According to Tersoff (force field), 3C-SiC ((110)-plane biaxial strain: +1%) has an average volume per atom of 10.0 Å^3/atom. Measurements on unstrained SiC (F-43m) find a volume of 10.35 Å³/atom (diffraction).

At the PET-MAD-S 1.6 (machine-learned potential) level, Y5RuAl4 (P4/mmm, #123) shows an average volume per atom of 22.7 Å^3/atom.

According to r2SCAN, PdPt5Ag2 (Immm, #71) has an average volume per atom of 15.6 Å^3/atom.

According to PET-OMAD-S (machine-learned potential), ScHfV2P2 (I4mm, #107) (remark: without LO-TO splitting) has a highest phonon wavenumber at q = 0 (without LO–TO splitting) of 365 cm^-1.

According to r2SCAN, SrHfPdAs2 (I-4m2, #119) (at the lattice parameters of SrHfNiAs2) has a wavenumber of the lowest-lying optical phonon at the Brillouin zone centre (negative if imaginary) of 78.05 cm^-1.

According to PBEsol, Pt2CdCu (P4mm) has a calculated band gap E_g of 0.00 eV.

According to rSCAN, Sc2SbSe (R3m, #160) (at the lattice parameters of Sc2SbTe) has a DOS within ~0.2 eV of E_F of 0.752 states/eV per atom and a Fermi-surface average of v_F of 2.532 10⁵ m/s.

At the SevenNet-l3i5+D3(BJ) (machine-learned potential) level, H8N2IBr (P4mm) shows an average volume per atom of 12.2 Å^3/atom.

At the r2SCAN level, YCuSnSe2S (Cc) (+2.4% biaxial strain in the (100) plane, other dimensions held) shows an ε_s of 21.0.

At the r2SCAN level, BaPtCu4 (P-6m2, #187) shows an ab-plane electron-phonon resistivity at room temperature of 24.94 uOhm cm, a phonon-limited electrical resistivity ρ_c at room temperature of 15.18 uOhm cm, a λ_ep of 0.251 and an electron MFP at room temperature of 11.29 nm.

At the HSE06 level, CoSnCl5F (P1, #1) shows a wavenumber of the lowest-lying optical phonon at the Brillouin zone centre (negative if imaginary) of 79.97 cm^-1.

According to HSE06, CsAuMnTe2 (Cmme, #67) (remark: not the ground state) has a formation energy per atom of -0.78 eV atom⁻¹.

According to r2SCAN, Zr2PdNi3Al2 (P3m1) has an average volume per atom of 15.1 Å^3/atom.

At the PBEsol level, ZrV2B6 (P6/mmm, #191) shows a single-crystal elastic constant C33 of 444.8 GPa, a single-crystal elastic constant C44 of 227.2 GPa, a Poisson's ratio (Voigt–Reuss–Hill average) of 0.169, a longitudinal sound speed in the polycrystalline material of 10.23 km/s, an aggregate shear-wave velocity V_S of 6.459 km/s and a Debye characteristic temperature from elastic data of 1035 K.

At the r2SCAN level, MgCdGe2P4 (I-4, #82) shows a formation energy per atom of -0.28 eV atom⁻¹.

At the HSE06 level, Ba4Zn2Sb3P (Cm, #8) shows an average volume per atom of 34.3 Å^3/atom.

According to v2-sregTM, V2Ru (P-3m1) has a DOS within ~0.2 eV of E_F of 0.549 states/eV per atom.

At the r2SCAN level, MgScIrNi (F-43m, #216) (at the lattice parameters of MgScIrRh) shows a DOS within ~0.2 eV of E_F of 0.330 states/eV per atom, a Fermi-surface average of v_F of 4.855 10⁵ m/s, a spin polarization P close to the Fermi level of 7.39 % and a highest spin moment of any atom of 0.378 Bohr magnetons.

According to rVV10, BiIn2SbTe6 (Pm, #6) ((001)-plane biaxial strain: +1.5%) has a wavenumber of the lowest-lying optical phonon at the Brillouin zone centre (negative if imaginary) of 22.37 cm^-1.

At the PBEsol level, Mg2MnHf3Ir6 (Immm) (remark: without LO-TO splitting) shows a highest phonon wavenumber at q = 0 (without LO–TO splitting) of 322 cm^-1.

According to HSE12, HfPtNiSi2 (I-4m2, #119) has a wavenumber of the lowest-lying optical phonon at the Brillouin zone centre (negative if imaginary) of -30.28 cm^-1.

At the r2SCAN level, K2NaIrH6 (Fm-3m, #225) ((110)-plane biaxial strain: +1.6%) shows a calculated smallest direct gap of 2.862 eV.

According to r2SCAN, AuAlI4 (I-4) has a D_calc of 5.080 g/cc, a mean nearest-neighbour distance of 2.602 Å, a unit-cell parameter a of 6.395 Å, a cell parameter along the c axis of 11.70 Å and a mean bond length between the Au site and its 4 nearest neighbours of 2.805 Å.

At the PBEsol level, NbAs (I41md, #109) ((110) biaxial strain, ε_∥ = +2%, ε_⊥ = 0) shows a wavenumber of the lowest-lying optical phonon at the Brillouin zone centre (negative if imaginary) of 142.0 cm^-1.